DFT (PBE) predicts that delafossite CuRhO2 in R-3m has a volume of 12.1 Å³ per atom. When it is measured, the volume is 11.71 Å³/atom (diffraction).
DFT-LDA gives a PdNiB(100) slab in Pmn2_1 (thickness t = 4.6 Å) a calculated Eg of 0.00 eV.